Simulation summary

Q: What does HSE06 give for As$_{4}$Cu$_{2}$SiSn (I-42m)?
A: The theoretical band gap is 0.00 eV.

Q: What does HSE06+D3(BJ) give for Rb2ZrCl6 (R-3) (+3.6% biaxial strain in the (11-20) plane) (remark: doubtful: the cells may differ in a second way, such as a distortion that only some of them made, so their differences needn't come from the stated change)?
A: The theoretical band gap is 4.93 eV.

Q: What does r2SCANh give for FrRbAg2Te2 (P-3m1) (on the lattice of FrKAg2Te2)?
A: The theoretical band gap is 1.47 eV.

Task: estimate the PBE0 result for ilmenite-type CuO$_{3}$V (R-3).
Answer: theoretical band gap 2.44 eV

Q: What does HSE06 give for AsGaInN (Pmc2$_{1}$)?
A: The theoretical band gap is 0.40 eV.

Q: What does HSE12s give for NiSi2 (Fm-3m)?
A: The theoretical band gap is 0.00 eV.

Q: What does HSE06 give for Al$_{2}$In$_{3}$P$_{5}$ (I-4m2) (-1% isotropic strain within the (001) plane)?
A: The theoretical band gap is 2.09 eV.
When Al2In3P5 (alloy, P63mc) is measured, the band gap is 2.23 eV (nanostructure, 300 K, photoluminescence).

Task: estimate the HSE06 result for Ag$_{4}$Au (I4/m) (pressurized to 10 GPa).
Answer: theoretical band gap 0.00 eV